Computed values

MgZn3O4 [P-4m2] was studied in PBE0+D3(BJ), where its calculated E_gap equals 3.65 eV. As measured, MgZn3O4 (alloy, P63mc) has a band gap of 3.83 eV (film, optical absorption).
monoclinic SbAs₇ [Pm, no. 6] (biaxially strained by +1% in the (100) plane) was studied in PBE+D3(BJ) (remark: doubtful), where its electronic DOS in a window of about ±0.2 eV centered on the Fermi energy equals 0.099 states/eV per atom.
Within DFT-PBE, cadmium telluride (CdTe) is found to have a Voigt–Reuss–Hill shear modulus of 13.36 GPa, an isotropic Young's modulus in the Voigt–Reuss–Hill (VRH) scheme of 35.59 GPa, an elastic constant C11 of 46.15 GPa, an elastic constant C12 of 29.89 GPa and an elastic constant C44 of 18.63 GPa. Experimentally, CdTe (F-43m) has a shear modulus of 14.2 GPa, a Young's modulus of 37 GPa (zincblende), a C11 of 53.51 GPa (zincblende, 298 K), a C12 of 36.8 GPa (cubic, single crystal) and a C44 of 19.9 GPa (cubic, single crystal).
KLaNb2O6 [P4/mmm] (-1% biaxial strain in the (100) plane) was studied in DFT-PBE, where its c-axis length equals 7.962 Å, its mass density equals 5.811 g cm⁻³, its ⟨dNN⟩ equals 2.169 Å, its smallest first-neighbour distance of oxygen equals 1.981 Å, its maximum first-shell O–neighbour separation r_max equals 2.055 Å and its relative change in the (100) interplanar spacing equals 0.612 %.
rhombohedral Cd₂SeTe [R3̄m, no. 166] (uniaxially strained by +2.4% along [0001]) was studied in revPBE+D3(BJ), where its electronic DOS in a window of about ±0.2 eV centered on the Fermi energy equals 0.280 states/eV per atom, its mean magnitude of the group velocity on the Fermi surface equals 4.985 10⁵ m/s, its E(ε) − E(0) equals 2.568 meV/atom and its uniaxial stress σ (positive in tension) equals 1.444 GPa.
Within SevenNet-l3i5 (machine-learned potential), orthorhombic RuCoTiSi₆ (ruthenium cobalt titanium silicide) [Imm2, no. 44] (remark: without LO-TO splitting) is found to have a highest optical phonon frequency at Γ of 425 cm-1.
tetragonal Ga₅PAs₄ [I4̄, no. 82] was studied in WC (remark: without LO-TO splitting), where its highest optical phonon frequency at Γ equals 355 cm-1.
orthorhombic Al₄PAs₃ [Amm2, no. 38] was studied in DFT (LDA) (remark: without LO-TO splitting), where its highest optical phonon frequency at Γ equals 408 cm-1.
CsSnF3 [Pm-3m] was studied in DFT-r2SCAN, where its calculated lowest direct bandgap equals 1.665 eV.
trigonal PbSn₅C₆ (lead tin carbide) [P3m1, no. 156] was studied in PET-MAD-S 1.6 (machine-learned potential), where its Voigt–Reuss–Hill shear modulus equals 80.55 GPa, its isotropic Young's modulus in the Voigt–Reuss–Hill (VRH) scheme equals 197.6 GPa, its elastic constant C11 equals 239.0 GPa, its elastic constant C12 equals 79.26 GPa, its elastic constant C13 equals 45.00 GPa and its elastic constant C33 equals 267.1 GPa.
orthorhombic B₃Sb₂As [Imm2, no. 44] (biaxially strained by -0.75% in the (001) plane) was studied in MACE-MPA-0 (machine-learned potential), where its E(ε) − E(0) equals 0.922 meV/atom and its mean in-plane stress σ∥ (positive = tensile) equals -1.155 GPa.
monoclinic Ta₈Nb₂C₅ (tantalum niobium carbide) [C2/m, no. 12] was studied in DFT-PBE (remark: doubtful: the average over energy may be far from the value at the Fermi level itself, and can even change the other way), where its electronic DOS in a window of about ±0.4 eV centered on the Fermi energy equals 0.314 states/eV per atom.